First-principles data

[r2SCAN] InAlI3(010) in No. 14: surface energy γ = 0.06 J/m²
[r2SCAN] Zn2AuInS4 in No. 166: average volume per atom = 21.6 Å3/atom
[r2SCAN+rVV10] BeAu2O4 in No. 88: shear modulus of elasticity = 66 GPa, elastic modulus (E) = 174 GPa
[r2SCAN] Ru3Be(30-31) in No. 194: surface energy γ = 2.47 J/m²
[r2SCAN] Hf2Zr2NbC4N in C2/m: average volume per atom = 12.2 Å3/atom
[r2SCAN+rVV10] SnCl4·3H2O in No. 14: average volume per atom = 14.3 Å3/atom [expt.: volume = 14.96 Å³/atom (150 K, diffraction)]
[r2SCAN] Li3Ti7Ir7Cu3Ga3Sb4 in No. 146: magnetic moment = 0.00 μ_B/atom
[r2SCAN+U] Mg2VO3 in No. 164: bulk modulus K = 172 GPa
[r2SCAN] Ru2TaGe in No. 139: formation enthalpy = -0.40 eV atom⁻¹
[r2SCAN+D4] ThHf2Se6 in No. 162: calculated Eg = 1.58 eV
[r2SCAN] Ti2BN in No. 166: average volume per atom = 10.2 Å3/atom
[r2SCAN+rVV10] SrBe4SnO7 in No. 186: lowest zone-centre optical mode frequency = 113 cm-1, maximum zone-center phonon frequency with LO-TO splitting = 972 cm-1
[r2SCAN] Cu27Se16(011) in No. 6: surface energy γ = 0.20 J/m²
[r2SCAN] KH2PO4 in Fdd2, (100) surface: surface energy γ = 0.34 J/m²
[r2SCAN] L12 LaSn3 in Pm-3m, (111) surface: work function = 3.61 eV
[HSE06] Cs2Hf9N12 in P21/c: calculated Eg = 0.00 eV
[HSE06] KTaMoO6 in Cc: average volume per atom = 16.2 Å3/atom
[HSEsol] PbLa7GaAl7O24 in No. 1: magnetic moment = 0.00 μ_B/atom
[r2SCAN] TbY2Ni6B6C3 in I4/mmm, (116) surface, no spin: surface energy γ = 1.67 J/m²
[DD-RSH-CAM with spin-orbit coupling] ZnBeS2 in I-42d: calculated smallest vertical gap relative to the band gap Eg, both from DD-RSH-CAM = 0.00 eV
[r2SCAN] RbBa2PO3NF in No. 14: average volume per atom = 17.1 Å3/atom
[r2SCAN] ZrAs2 in No. 62, H in an interstitial position (H_i): total magnetic moment of the cell with one extra H atom relative to the pristine cell = 0.00 μB
[r2SCAN] Y5IrSn3 in No. 62: shear modulus of elasticity = 39 GPa, elastic modulus (E) = 98 GPa
[a learned potential (on structures that it relaxed and DFT didn't)] Cs2BaO2 in No. 166, ion: O, by: vacancy, directions: 1: O vacancy migration barrier along the lowest-energy path (machine-learning potential) = 0.45 eV
[HSE06] HoP5 in P21/m (remark: 4f levels left out): calculated Eg = 0.67 eV
[r2SCAN+rVV10] PdInTe4 in No. 63: calculated density = 6.94 g/cm^3, decomposition energy (negative if stable) = 143 meV/atom, atomisation energy per atom = 3.06 eV atom⁻¹, total DOS at the Fermi energy = 0.34 per eV per atom
[r2SCAN] LiSiB6 in No. 74: average volume per atom = 8.9 Å3/atom
[r2SCAN] LaRhPdSi2 in I-4m2: calculated density = 7.53 g/cm^3, decomposition energy (negative if stable) = 52 meV/atom, atomisation energy per atom = 5.55 eV atom⁻¹, total DOS at the Fermi energy = 0.72 per eV per atom
[r2SCAN] HoTaO4(010) in No. 15 (remark: 4f levels left out): IP = 7.95 eV
[r2SCAN+rVV10] InAsO4 in No. 62: shear modulus of elasticity = 45 GPa, elastic modulus (E) = 115 GPa
[r2SCAN] Y4MgSi3 in No. 140: calculated density = 4.16 g/cm^3, decomposition energy (negative if stable) = 23 meV/atom, atomisation energy per atom = 4.76 eV atom⁻¹, total DOS at the Fermi energy = 0.64 per eV per atom
[r2SCAN] SmMoN3(11-20) in No. 161: surface energy γ = 1.27 J/m²